compound	symmetry	experiment	theory	remark	result
rhombohedral Cd2H6Ru	#148	-	r2SCAN+rVV10	-	magnetic moment 0.00 μ_B/atom
cubic CuLiPtSi	#216	-	r2SCAN	-	magnetic moment 0.00 μ_B/atom
KTe3	Cmcm	-	r2SCAN+rVV10, from the optical spectrum	-	intraband plasma energy ħω_p 7.31 eV
infinite-layer LaO2Pd	-	-	r2SCAN	-	calculated electronic band gap 0.00 eV
rhombohedral Ga3Li2Zn	#166	-	r2SCAN	-	average volume per atom 16.8 Å3/atom
hexagonal Ba4Cl3I3O	#186	-	r2SCAN+rVV10	-	ε(0) 8.5
tetragonal Ga2Mg	#139	Ga2Mg (P63/mmc): volume 19.01 Å³/atom (diffraction)	r2SCAN	-	average volume per atom 18.3 Å3/atom
orthorhombic Li4O5Ta2	#51	-	HSE06	-	calculated electronic band gap 1.72 eV
orthorhombic RhSe3Y	#63	-	r2SCAN	-	average volume per atom 20.6 Å3/atom
tetragonal Ag2LaMg2	#139	-	r2SCAN	-	formation enthalpy -0.23 eV atom⁻¹
CsSb4F13	I-4	-	r2SCAN	-	magnetic moment 0.00 μ_B/atom
monoclinic magnesium scandium sulfide	#10	-	r2SCAN+rVV10	-	formation enthalpy -2.04 eV atom⁻¹
monoclinic AsBiO3	#14	-	HSE06+D3	without LO-TO splitting	maximum zone-center phonon frequency (no LO-TO splitting) 795 cm^-1
tetragonal In8RhY2	#123	-	r2SCAN	-	D_calc 7.73 g cm⁻³; energy above the lowest-energy combination of other phases -2 meV atom⁻¹; energy of cohesion 3.53 eV atom⁻¹; DOS(E_F) 0.36 per eV per atom
Zr3Ni	Cmcm	-	PBEsol	-	e-ph-limited resistivity at room temperature, minimised over current direction 61.40 μΩ·cm; electrical resistivity anisotropy ratio (max/min) 1.82; electron-phonon resistivity at 77 K in the Ziman approximation 14.61 μΩ·cm; temperature coefficient of the phonon-limited resistivity at room temperature 0.36 % per K; electron mean free time in the Drude model at room temperature 7.0 fs; ħω_p (PBEsol) 2.88 eV
hexagonal ILa2Pt2	#194	-	r2SCAN+rVV10	-	magnetic moment 0.00 μ_B/atom